We ran GGA-PBE on calcium nitride hydride [P-3m1] (constrained to the Ca2NF lattice) and found that its computed Eg (direct) is 1.830 eV.

When Ga2TeSe [P3m1] (at 6 GPa) is calculated with PBE+D3, the computed Eg (direct) is 0.454 eV. As measured, GaTe0.5Se0.5 (alloy, monoclinic, C2/m) has a band gap of 1.8 eV (nanostructure, photoluminescence).

When Na6CdBr8 [Fm-3m] is calculated with PBE+D3, the computed Eg (direct) is 3.451 eV.

We ran PBE+D3(BJ) on rock-salt CdS [Fm-3m] and found that its computed Eg (direct) is 1.899 eV. Measurements on CdS (P63mc) find a band gap of 2.42 eV.